According to PBEsol, the (100) HfSrO3 surface (space group Pnma, no. 62) (8.6 Å film) (remark: doubtful) has a theoretical smallest direct gap of 3.592 eV. Measurements on HfSrO3 (Pnma) find a band gap of 6.1 eV (film, spectroscopic ellipsometry).